Pt3AgIn2 (P4/mmm); optB88-vdW; density of states within about 0.2 eV of the Fermi energy: 0.411 states/eV per atom
Al2As4NSb5 (Pm); HSE; density of states within about 0.4 eV of the Fermi energy: 0.196 states/eV per atom
LaSeF (P63/mmc); PET-OMat-S (machine-learned potential); average volume per atom: 21.5 Å3/atom
C7H6N2 (P2_1), at 1 GPa; rVV10; average volume per atom: 8.8 Å3/atom [measured: C7H6N2 (P21) at ambient pressure: volume 9.55 Å³/atom (110 K, diffraction)]
AgINi2O6 (R3), +2% biaxial strain in the (0001) plane, other dimensions held; GGA-PBEsol (remark: not the ground state); calculated band gap: 0.00 eV
AgGa5In (P4/mmm), +2.4% biaxial strain in the (110) plane; r²SCAN; out-of-plane strain normal to (110): -3.761 %
As3Ga2K2 (P2_1/c), +0.75% uniaxial strain along [100]; DD-PBE0; calculated minimum direct band gap: 1.669 eV
Al4CoCu2 (C2/m); MACE-MPA-0 (machine-learned potential); frequency of the lowest Γ-point optical mode (negative values denote imaginary frequencies): 79.78 cm-1
Se8TaV2W (Imm2), spins ferromagnetic; r2SCAN+D3(BJ); enthalpy of formation: -0.80 eV per atom
Ta5Ti2W (P-4m2); r²SCAN; incompressibility: 196 GPa
Cu4LiAl (C2/m); HSE; density of states within about 0.2 eV of the Fermi energy: 0.242 states/eV per atom
K2MgSSe3Zr (Pm); r²SCAN; average volume per atom: 25.5 Å3/atom